CaRuFeSi2 [I-4m2, No. 119], point defect Os_Fe, 1 in 5 by AM05 -> mean density of states in a window of roughly ±0.4 eV centred on EF 0.696 states/eV per atom
In3Ga3Al2N8 [C222, No. 21], point defect B_Al, 25% B by r²SCAN+D3(BJ) -> calculated maximum gap around the Fermi energy 1.417 eV, calculated gap between the highest occupied and lowest unoccupied levels 1.417 eV
Cr3Au5 [Cmmm, No. 65], point defect Ti_Cr (next to 8 Au and 4 Cr), 1 in 12 by MACE-MPA-0 (machine-learned potential) (remark: not the ground state) -> energy of substitution -1.52 eV
Na4Al2Sc2Te3Se5 [Cm, No. 8] by HSE06 -> mean atomic volume 24.5 Å^3/atom
Ba4Ag2Ga [R-3m, No. 166], neutral point defect V_Ba (5-fold site), 28-atom cell, from the pure elements by r²SCAN+SOC -> ΔEf 1.44 eV
Ti2WMoS8 [Pmm2, No. 25], neutral point defect V_S (next to 2 Ti and 1 W), 24-atom cell by r²SCAN+SOC -> mean density of states in a window of roughly ±0.4 eV centred on EF 0.415 states/eV per atom
Pb2CdSe2Te [Immm], neutral Te vacancy, 30-atom cell, from the pure elements by r²SCAN+rVV10 -> ΔEf 2.34 eV
ZrNiInSe3 [Cmcm, No. 63], point defect Mn_Ni, 1 in 6 by r²SCAN+rVV10 (remark: doubtful: it includes the strain energy of another functional's geometry) -> energy of substitution -0.90 eV
BaAu2SnS4 [I222, No. 23], point defect O_S, 1 in 16 by MACE-MPA-0 (machine-learned potential) -> energy of substitution -1.01 eV
LaY2Ni4Zn2 [C2/m, No. 12], point defect Gd_La, 1 in 4 by PBEsol -> mean density of states in a window of roughly ±0.4 eV centred on EF 0.698 states/eV per atom, electron spin polarization in an energy window around EF -0.84 %, net spin magnetization integrated over the cell 7.166 μ_B, maximum local spin moment 6.912 μ_B
Ga7N3As4 [R3, No. 146], point defect O_N, 1 in 6 by r2SCAN (remark: doubtful: a label or description may not fit the structure that was computed) -> mean dopant–neighbour distance over the 4 closest atoms 2.186 Å
Mn5Co6Ge [Immm] by HSE06 -> mean density of states in a window of roughly ±0.4 eV centred on EF 0.309 states/eV per atom, electron spin polarization in an energy window around EF -17.18 %, maximum local spin moment 3.647 μ_B
Rh4CuNiAl6 [C2/m, No. 12] by r2SCAN -> enthalpy of mixing ΔH_mix from the Cmmm end members Rh2CuAl3 and Rh2NiAl3 1.869 meV atom⁻¹
Ca3Pd2Sn3(010) surface [C2/m, No. 12], 9.2 Å film by PBEsol (remark: doubtful: the cells may differ in a second way, such as a distortion that only some of them made, so their differences needn't come from the stated change) -> work function φ 3.08 eV
Hf5Si4 [P-31m], neutral Hf vacancy (8-fold site), 54-atom cell by r2SCAN -> mean outward relaxation of the nearest neighbours around the defect -0.006 Å, maximum atomic displacement in the host lattice 0.178 Å
CaZn2AlSn [F222, No. 22] by r2SCAN -> calculated VBM–CBM gap 0.00 eV
ZrTi2TaN4 [P2/m], F substituting for N (next to 2 Ta, 3 Ti and 1 Zr), 1 in 16 by r2SCAN -> energy of substitution -0.33 eV
Cd2SnZn2Te5 [Cm, No. 8], neutral point defect V_Te (next to 3 Cd and 1 Zn), 30-atom cell by HSE06 -> calculated maximum gap around the Fermi energy 1.136 eV, calculated gap between the highest occupied and lowest unoccupied levels 1.136 eV
Ba2Ti2O5 [P4/mmm, No. 123], neutral point defect He_i, 36-atom cell, from the pure elements by optB88-vdW (remark: doubtful: it includes the strain energy of another functional's geometry) -> ΔEf 1.11 eV
Ta2GaC MAX phase, point defect Na_Ta, 1 in 16 by r2SCAN -> mean density of states in a window of roughly ±0.4 eV centred on EF 0.312 states/eV per atom
TiPd2 [I4/mmm, No. 139], point defect Pb_Pd, 1 in 18 by r²SCAN+rVV10 -> mean density of states in a window of roughly ±0.4 eV centred on EF 0.506 states/eV per atom
Pb2ZnO2Cl2 [C2/m, No. 12], atomically thin sheet, 1 layer by vdW-DF-cx -> electron affinity χ 2.42 eV
LaAlGeO5 [C2/c] by HSE06 -> calculated maximum gap around the Fermi energy 5.532 eV, calculated gap between the highest occupied and lowest unoccupied levels 5.532 eV
TaRhZn2 [Cmm2, No. 35] by PBEsol -> mean atomic volume 14.6 Å^3/atom
AlNbO4 [C2/c, No. 15], neutral point defect Nb_Al, 24-atom cell by MS1 -> calculated maximum gap around the Fermi energy 2.059 eV, calculated gap between the highest occupied and lowest unoccupied levels 0.000 eV
CuBS2 [I-42d] by r2SCAN -> calculated maximum gap around the Fermi energy 1.965 eV, calculated gap between the highest occupied and lowest unoccupied levels 1.965 eV; vs observed: band gap = 3.61 eV (powder, UV-Vis diffuse reflectance)
BeGeN2 [I-42d] by PBEsol (remark: without LO-TO splitting) -> highest phonon wavenumber at q = 0 (without LO–TO splitting) 761 cm⁻¹
CuGeAsS(11-20) surface [R3m, No. 160], 3.8 Å film by r²SCAN+SOC -> E_vac − E_VBM 5.41 eV
LiCaSb(001) surface [Pnma, No. 62], 16.4 Å film by WC -> calculated VBM–CBM gap 0.88 eV
HgZnS2 [R3m, No. 160] by r2SCAN -> mean atomic volume 22.6 Å^3/atom
Au2BrI [P42cm, No. 101], atomically thin sheet, 2 layers by optB88-vdW (remark: doubtful) -> electron affinity χ 3.41 eV
MgZnO2 [P-4m2, No. 115], neutral point defect V_Mg, 32-atom cell by PBEsol+D3 -> net spin magnetization integrated over the cell 2 μ_B, maximum local spin moment 0.488 μ_B